r2SCAN predicts that scandium aluminate [P4/mbm] has a volume of 9.4 Å³ per atom. Experiment gives ScAlO3 (Pnma) a volume of 9.30 Å³/atom (293 K, diffraction). r2SCAN+D3(BJ)-ATM predicts that Sb2Sn2O7 [Fd-3m] has a volume of 13.2 Å³ per atom. r2SCAN+D3(BJ) predicts that HfSSe [R3m] (-1.2% uniaxial deformation along [1-100]) has a volume of 23.4 Å³ per atom. PBEsol predicts that L10 PdPt has a volume of 14.7 Å³ per atom. PBE+U predicts that EuNi10P2 (europium nickel phosphide) [P4/nmm] has a volume of 12.0 Å³ per atom. PBE predicts that Cr3PtN [Pm-3m] (+3.6% biaxial strain in the (111) plane) has a volume of 11.8 Å³ per atom. SevenNet-l3i5 (machine-learned potential) gives CeAlGe (cerium aluminum germanide) [I41md] (-1.5% uniaxial deformation along [100]) a volume of 22.2 Å³ per atom. PBE gives Ga2AsSb [P-4m2] a volume of 26.8 Å³ per atom. PBEsol gives rock-salt cesium fluoride [Fm-3m] ((001) biaxial strain, ε = +4.5%) a volume of 28.2 Å³ per atom. When unstrained CsF (Fm-3m) is measured, the volume is 27.11 Å³/atom (diffraction). PBE predicts that VGeSi [F222] ((010) biaxial strain, ε = +0.8%) has a volume of 14.0 Å³ per atom. PET-OMAD-S+D3(BJ) (machine-learned potential) predicts that Pb2ZrTiO6 [P4mm] (+1.5% uniaxial strain along [100]) has a volume of 13.1 Å³ per atom. PBEsol gives InAlO3 (indium aluminum oxide) [P63/mmc] (pressurized to 3 GPa) a volume of 10.8 Å³ per atom.